CaPtAs (I41md): theory against experiment

Lattice constant a
- experiment: 4.183 Å
- experiment: 4.18 Å (tetragonal noncentrosymmetric CaPtAs type, x-ray diffraction)
- calculated, r²SCAN: 4.2 Å

Lattice constant c
- experiment: 43.711 Å
- experiment: 43.7 Å (tetragonal noncentrosymmetric CaPtAs type, x-ray diffraction)
- calculated, r²SCAN: 43.81 Å

Debye temperature
- experiment: 260 K (tetragonal noncentrosymmetric CaPtAs type, single crystal, calorimetric, low-temperature specific heat)
- experiment: 237 K (tetragonal noncentrosymmetric CaPtAs type, ceramic, calorimetric, low-temperature specific heat)
- calculated, r²SCAN: 247 K

Band gap
- experiment: 0 eV (a metal, no gap)
- calculated, r²SCAN: 0.00 eV